Computed values

According to DFT (PBEsol), −2.5%-strained InP with one Hg atom knocked off its site has a relaxation volume ΔV per pair of -15.0 Å^3.
According to band-to-band tunnelling in the simulated diode, from HSE06-matched PBE bands, a 1.4 µm thick Al₃InP₄ layer with a doping concentration of 3 × 10¹⁶ cm⁻³ (remark: an upper limit) has a log₁₀ J_tun at breakdown of -20 A/cm².
At the r2SCAN meta-GGA level, electron-doped CH₃/Si₅/H (n_s = 9×10¹² cm⁻², ε = −2%) shows a Stark-effect gap shift ΔE_g of -41 meV and a capacitive equivalent oxide thickness (CET) of 1.76 nm.
According to r2SCAN meta-GGA, orthorhombic KLuSnO₄ (space group Pnma, #62) has an average volume per atom of 13.8 A^3/atom.
According to VASP (PBEsol with hybrid band edges), ZnSe–MgSe alloy (42% MgSe) doped with N to 10^19.4 cm⁻³ and grown at 300 °C, anion share 0.31 and a hydrogen partial pressure of 10^0 bar has a base-10 logarithm of the hole concentration per cm³ of 8.601, a log10 of the compensating charge density in e/cm³ of 12.57 and a thermodynamic supersaturation of 0.388 eV.
At the RPBE level, the (001) surface of PrCo2Ga7 (space group I4/mmm) shows an E_ads(C) from RPBE of 3.32 eV, a RPBE adsorption energy of CH₃ of 0.78 eV and a difference in adsorption energy (C minus CH₃) calculated with the RPBE functional of 2.54 eV.
At the DFT code (r²SCAN) level, WS₂ doped to 10^20.35 cm⁻³ with tantalum and grown at 1100 °C with the anion chemical potential a fraction 0.85 of the way from the anion-poor to the anion-rich limit (remark: an upper limit) shows a log10 of the compensating charge density in e/cm³ of 12.
According to r2SCAN meta-GGA, delafossite EuCuO₂ has an average volume per atom of 16.4 A^3/atom. Experimentally, EuCuO2 (R-3m) has a volume of 16.23 Å³/atom (diffraction).
At the VASP (PBEsol with hybrid band edges) level, GaAs with an AlAs content of 25%, doped with 10^18.65 Cd atoms/cm³ and 10^16.5 Se atoms/cm³, after growth at 400 °C with anion share 0.39 (remark: in holes, at the solubility limit) shows a log₁₀ of the upper limit on doping in cm⁻³ of 15.66.
At the r2SCAN meta-GGA level, tetragonal GdPd₃P (space group P4/nmm, #129) shows a calculated density of 9.61 g/cm³, an energy relative to competing phases of 10 meV per atom, a cohesive energy of 4.88 eV per atom and a density of states at the Fermi energy of 0.34 per eV per atom.
According to r²SCAN+rVV10, Bi2Mg3Cl12 (space group P312) has an enthalpy of formation of -1.73 eV per atom.
At the BEEF-vdW level, Y2Ni2Sn (space group Immm) shows a net spin moment of 0.00 μB per atom.
At the DFT (PBEsol) level, tetragonal SmNi₂Si₂ (space group I4/mmm, #139) shows an enthalpy of formation of -0.90 eV per atom.
At the band alignment in G0W0 (on r²SCAN's bands) level, the (010) face of stibioclaudetite (SbAsO₃) (space group P2₁/c, #14) shows an IP (G0W0) of 7.09 eV and an EA (G0W0, most stable surface) of 1.97 eV.
At the r²SCAN+rVV10 level, the (100) surface of Cs2CuHS2 (space group P21/m) shows a surface energy σ of 0.27 J/m².
At the r2SCAN meta-GGA level, YAgTe2 (space group P212121) shows an average volume per atom of 30.1 A^3/atom.
According to HSE06 hybrid DFT, rosiaite-type calcium metaantimonate has a calculated electronic band gap of 4.78 eV. In experiments on it, the band gap is 3.6 eV (layered structure).
According to r²SCAN+U, trigonal Bi₂MnO₆ (space group P3̄1c, #163) has a calculated density of 7.92 g/cm³ and an energy relative to competing phases of 36 meV per atom.
At the HSE06 hybrid DFT level, trigonal Sc₂O₂Se (space group P3̄m1, #164) shows a calculated min. direct gap of 2.93 eV.
According to PBEsol, of the electrons alone, Sr2ScSbO6 (space group C2/m) has a refractive index n of 2.070 and a birefringence δ of 0.016.
At the the learned potential PET-MAD, at its own relaxed structure and not DFT's level, tetragonal ZrNbSe (space group P4/nmm, #129) shows an equilibrium volume predicted by a machine-learned interatomic potential of 20.94 A^3/atom, a formation energy from a machine learning potential at its own optimized geometries of -0.978 eV per atom and a MLIP energy above competing phases (MLIP-relaxed structures) of 68 meV per atom.
According to r²SCAN, against HSE06's band edges, N_O in triclinic K₄UO₅ (space group P1̄, #2) has a depth of the deepest CTL from the closest band edge of 2.01 eV, a donor ionization energy of 3.10 eV and an E_A − E_V of the dopant of 2.01 eV.
At the r2SCAN meta-GGA level, tetragonal Sr₃MgAl₈ (space group P4/mmm, #123) shows a net spin moment of 0.00 μB per atom.
According to r2SCAN meta-GGA, InTaN2 (space group R-3m) has a net spin moment of 0.00 μB per atom.